| Compound | Space group | System | Functional | Remark | Result | expt. |
|---|---|---|---|---|---|---|
| BaNiTe2O8 | R-3 | spins parallel | PBEsol0 | - | net magnetic moment μ 0.17 μ_B/atom | - |
| 3R-CuO₂Y | - | (101̄0) in-plane biaxial strain of +2.4% | DFT (LDA) | - | computed minimum direct energy gap 2.699 eV | - |
| Ti2InAl | P4/mmm | -1.6% biaxial strain in the (100) plane | hybrid DFT (HSE06) | - | computed energy band gap 0.00 eV | - |
| CoFe₄NiPd₂ | P4/mmm | - | PBEsol+SOC | - | net magnetic moment μ 1.69 μ_B/atom | - |
| SnSc2Se2Te2 | C2 | Imm2 order | DFT-PBEsol | doubtful: the gap is so narrow that the bands may be crossed or inverted | computed energy band gap 0.12 eV | - |
| Bi₂CeNi₂Sc | P4̄m2 | - | DFT (r2SCAN) | doubtful: it includes the strain energy of another functional's geometry | formation energy per atom -0.66 eV/atom | - |
| H₄SrTi | R3̄m | at 4 gigapascals | DFT (r2SCAN) | - | lowest optical phonon frequency at Γ (imaginary shown as negative) 133.8 1/cm | - |
| AlAsIn₅P₇ | R3m | - | PET-MAD-S 1.6 (machine-learned potential) | - | compression modulus 65 GPa | - |
| CHfNV | R3m | -0.75% [11̄00] uniaxial strain | DFT (r2SCAN) | - | volume 10.4 Å³ per atom | - |
| SnTiO3 | I4/m | - | WC | - | computed energy band gap 1.29 eV | SnTiO3 (R-3): band gap 1.82 eV (powder, diffuse reflectance) |
| Al₅LuMn₂ | I4/mmm | - | PET-OMat-S (machine-learned potential) | - | G_Hill 68.59 GPa; E_Hill 165.5 GPa; highest Gamma-point phonon wavenumber of the calculated cell 330.6 1/cm; isotropic Poisson ratio (VRH) 0.206; longitudinal sound velocity v_l (polycrystalline) 5.809 km/s; polycrystalline shear wave velocity 3.534 km/s | - |
| BaSrCrSnO6 | F-43m | - | GAM | - | volume 13.4 Å³ per atom | - |
| CoNb₄Pt₃Si₄ | Pm | at the lattice parameters of Nb₄CoPt₃Ge₄ | DFT (r2SCAN) | - | mean nearest-neighbour distance 2.506 Å; avg. NN distance at the Si site (9 neighbors) 2.622 Å | - |
| Co₇Ti₂ | Fmmm | - | DFT (LDA) | - | near-Fermi-level density of states (DOS, window half-width ≈ 0.2 eV) 1.516 states/eV per atom; spin polarisation in the vicinity of the Fermi level -54.85 %; highest spin moment of any atom 1.191 μB | - |
| CaSO4 | I41/a | on the lattice of CaSeO4 | GW (G0W0 from PBE) | - | computed minimum direct energy gap 8.531 eV | - |
| CoGdGe₃ | Pmn2₁ | - | DFT-PBEsol | - | lowest optical phonon frequency at Γ (imaginary shown as negative) 65.21 1/cm | - |
| Ti4GeC2P | P-6m2 | -1% uniaxial strain along [11-20] | DFT-PBEsol | - | near-Fermi-level density of states (DOS, window half-width ≈ 0.2 eV) 0.386 states/eV per atom; E_strained − E_unstrained 1.091 meV per atom; uniaxial stress (+ tensile, − compressive) -2.729 GPa | - |
| NbS₂Se₄Te₂W₃ | P3m1 | - | rev-vdW-DF2 | - | near-Fermi-level density of states (DOS, window half-width ≈ 0.4 eV) 0.309 states/eV per atom | - |
| AlFe₂Rh₂Ti₂Zn | P4̄m2 | - | PET-OMat-S (machine-learned potential) | - | G_Hill 87.46 GPa; E_Hill 225.6 GPa; elastic stiffness constant C11 297.9 GPa; elastic stiffness constant C12 112.3 GPa; elastic stiffness constant C13 125.2 GPa; elastic stiffness constant C33 285.2 GPa | - |
| Sb₂SeTe₂ | R3m | - | PET-OMat-S (machine-learned potential) | doubtful: it includes the strain energy of another functional's geometry | formation energy per atom -0.17 eV/atom | - |
| Al₂GaP₃ | P3m1 | - | DFT-PBEsol | - | θ_D^el 490.2 K | - |
| CoCs₂FSSe | Cm | +1% [112̄0] uniaxial strain | DFT (LDA) | - | computed minimum direct energy gap 0.726 eV | - |
| Hg4STe3 | P-43m | -1.5% biaxial strain in the (001) plane | Stillinger-Weber (force field) | - | E_strained − E_unstrained 2.391 meV per atom; half-trace of the in-plane stress tensor (compression negative) -0.814 GPa | - |
| TaZrAl4 | F-43m | - | PET-OMAD-S (machine-learned potential) | - | compression modulus 123 GPa | - |
| HgSeTe₄Zn₄ | P1 | (001) in-plane biaxial strain of +1.6% | Stillinger-Weber (force field) | - | E_strained − E_unstrained 3.588 meV per atom; half-trace of the in-plane stress tensor (compression negative) 1.266 GPa | - |
| Mn₄TiV₃ | Pmmm | - | MS-B86bl | - | net magnetic moment μ 0.04 μ_B/atom | - |
| Ga4STe5 | C2/m | - | DFT-PBEsol | - | calculated density 6.429 g cm⁻³; mean nearest-neighbour distance 2.692 Å; lattice parameter a 16.85 Å; unit-cell edge length b 3.921 Å; cell parameter along the c axis 7.751 Å; conventional-cell β 106.8 degrees | - |
| Pd2CrTe4 | C2/m | spins up-up-down-down | DFT (r2SCAN) | - | net magnetic moment μ 0.00 μ_B/atom | - |
| Ca₂O₆Sc₃ | C2/m | - | r2SCAN+D3(BJ)-ATM | - | near-Fermi-level density of states (DOS, window half-width ≈ 0.4 eV) 0.258 states/eV per atom | - |
| AlNi₄U | F4̄3m | (001) in-plane biaxial strain of +2% | DFT-PBEsol | - | lowest optical phonon frequency at Γ (imaginary shown as negative) -52.79 1/cm | - |
| Al₂InN₂Sb | Cm | - | DFT-PBEsol | - | lowest optical phonon frequency at Γ (imaginary shown as negative) 64.88 1/cm | - |
| AgAuCe₂Si₂ | P3m1 | - | DFT (r2SCAN) | - | near-Fermi-level density of states (DOS, window half-width ≈ 0.2 eV) 1.206 states/eV per atom; spin polarisation in the vicinity of the Fermi level 86.24 %; highest spin moment of any atom 0.868 μB | - |